1. anti-B-sesquioxide-type Mg₃N₂: r²SCANh theoretical Eg 2.82 eV; vs lab value: Mg3N2 (Ia-3): band gap 2.8 eV
2. Sc3P2S (space group Immm): r²SCAN electrical resistivity at 300 K 13.8 μΩ cm
3. Be₄Ge₄Hf₃Lu (space group #42): r²SCAN ΔEf -0.61 eV atom⁻¹
4. TiRhPt6BeSi (space group Imm2), (100) surface: r²SCAN surface energy 2.25 J m⁻²
5. C₃CaGa (space group #191): PBEsol ρ(300 K) for 8 nm × 8 nm wire 25.2 μΩ cm
6. BaO₈Re₂ (space group #82): r²SCAN volume 18.4 Å^3/atom
7. AuNa₂P (space group #63): HSE06 net spin moment 0.00 Bohr magnetons per atom
8. BrF₃HSiY (space group #6): r²SCAN bulk modulus B 18 GPa
9. AlNb3O6 (space group P6322): HSE06 theoretical Eg 2.07 eV
10. Bi₂CsRb (space group #19): r²SCAN density 5.38 g/cc, decomposition energy (negative if stable) 2 meV per atom, E_coh 2.01 eV atom⁻¹
11. BeAlAsTe (space group Pmm2): DD-r²SCANH with spin-orbit coupling smallest vertical gap relative to the band gap Eg, both from DD-r2SCANH 0.49 eV
12. CsAgSe (space group P63/mmc): r²SCAN+rVV10 ΔEf -0.82 eV atom⁻¹